{"compound": "ordered Cd0.5Zn0.5Te", "space_group": "P-4m2, no. 115", "system": "uniaxial [001] strain of +1.6%", "method": "Stillinger-Weber (force field)", "cell volume per atom [A^3/atom]": 31.2}
{"compound": "ordered Na0.5Li0.5MnSe2", "space_group": "Pm, no. 6", "method": "DFT (PBE)", "cell volume per atom [A^3/atom]": 23.9}
{"compound": "Cu", "measured": "volume 11.81 Å³/atom (diffraction)", "method": "DFT (PBEsol)", "cell volume per atom [A^3/atom]": 11.3}
{"compound": "RbYS2", "space_group": "R-3m", "measured": "volume 26.95 Å³/atom (302 K, diffraction)", "method": "SevenNet-l3i5 (machine-learned potential)", "cell volume per atom [A^3/atom]": 27.8}